Simulation summary

crystal & symmetry & theory & shear modulus [GPa] & modulus of elasticity [GPa] & expt. \\
\hline
Bi25RhMg24Li2Na26 & P2 & r2SCAN+rVV10 & 14 & 37 & - \\
In2Se3 & Cm & r2SCAN+rVV10 & 15 & 39 & - \\
SnHfO4 & Pnc2 & r2SCAN+rVV10 & 80 & 212 & - \\
AlTi2N & P63/mmc & r²SCAN & 130 & 310 & shear modulus 120 GPa (speed of sound), Young's modulus 277 GPa (ultrasonic pulse echo) \\